Simulation summary

Formula; Space group; Case; Method; Volume [Å³ per atom]; measured
CaFeIO6; P312; -; r2SCAN; 13; -
Fe3(OH)Cl5; P31m; -; r2SCAN+rVV10; 18; -
NaBeN (sodium beryllium nitride); Pnma; -; r2SCAN; 11; -
LiCaF3 (lithium calcium fluoride); R3c; -; PBE0; 12; -
RbZnGaF6; Imma; no spin; r2SCAN+U; 15; -
VRh2Al2; P4mm; -; r2SCAN; 13; -
phosphorus (P); R-3m; -; optB86b-vdW; 16; P (Cmce): volume = 19.03 Å³/atom (293 K, diffraction)
intermetallic Mn6Au2Sn; I4/mmm; -; r2SCAN; 16; -
TaMnAs2F; Ima2; -; r2SCAN+rVV10; 18; -
thallium hexafluorophosphate (TlPF6); Pa-3; -; r2SCAN; 15; volume = 15.64 Å³/atom (diffraction)
NiMn12Cl20F6; P-3; -; r2SCAN+U; 22; -
Cs2AgVS4 (cesium silver vanadium sulfide); Fddd; -; r2SCAN; 32; volume = 30.87 Å³/atom (diffraction)
LuUF6 (lutetium uranium fluoride); P21/m; -; r2SCAN; 13; -
ReAsBr; F-43m; -; r2SCAN; 21; -
Ba2As (barium arsenide); R-3m; -; r2SCAN+rVV10; 52; Ba2As (I4/mmm): volume = 38.07 Å³/atom (diffraction)
Ag2CuPtO4 (silver copper platinum oxide); P2/m; -; r2SCAN; 13; -
TaSiICl7; Pm; -; r2SCAN+rVV10; 29; -
intermetallic SmMgSn2; P4/mmm; -; r2SCAN; 25; -
YHf2SbO8; P1; -; PBEsol; 12; -
CaVO3; Pnma; -; r2SCAN; 14; -
K2PbPdF6; Fm-3m; -; r2SCAN; 19; -
MgBe2TeO6; Pc; -; r2SCAN; 10; -
YbAu2Si2 (ytterbium gold silicide); I4/mmm; -; r2SCAN; 18; -
Cu2FeO4; I41/amd; -; r2SCAN; 10; -